1. B2 AgCd, lattice parameters set to MgAg values: PBEsol electronic density of states near the Fermi level (within about 0.2 eV) 0.246 states/eV per atom, average Fermi velocity 14.68 10⁵ m/s, Voigt–Reuss–Hill shear modulus 23.25 GPa, E_VRH 65.15 GPa, single-crystal elastic constant C11 114.0 GPa, single-crystal elastic constant C12 107.9 GPa
2. β-tin germanium (space group I4₁/amd): LDA electronic density of states near the Fermi level (within about 0.2 eV) 0.392 states/eV per atom, average Fermi velocity 13.50 10⁵ m/s
3. potassium zirconium tungsten oxide K₂ZrWO₆ (space group P4/mmm): revTPSS electronic density of states near the Fermi level (within about 0.2 eV) 0.094 states/eV per atom
4. intermetallic AlCu (space group Pmmn): PBEsol electronic density of states near the Fermi level (within about 0.2 eV) 0.256 states/eV per atom, average Fermi velocity 8.356 10⁵ m/s
5. CuGeIn₂O₆ (space group P6̄m2), (112̄0) biaxial strain, ε = +1.5%: PBEsol+D3(BJ) (remark: doubtful) electronic density of states near the Fermi level (within about 0.2 eV) 0.115 states/eV per atom, spin polarization around the Fermi energy 10.00 %
6. C₂HfSiTa₂ (space group P3̄m1): PBEsol electronic density of states near the Fermi level (within about 0.2 eV) 0.580 states/eV per atom
7. NdB6 (space group Pm-3m): PBE (remark: not the ground state) electronic density of states near the Fermi level (within about 0.2 eV) 1.993 states/eV per atom, spin polarization around the Fermi energy 96.34 %, largest atomic spin magnetic moment 3.164 μB [expt.: ordered moment 1.74 μB (for Nd, roughly)]
8. layered perovskite distrontium ruthenate (space group I4/mmm): PBE electronic density of states near the Fermi level (within about 0.2 eV) 0.506 states/eV per atom, spin polarization around the Fermi energy 9.50 %, largest atomic spin magnetic moment 0.146 μB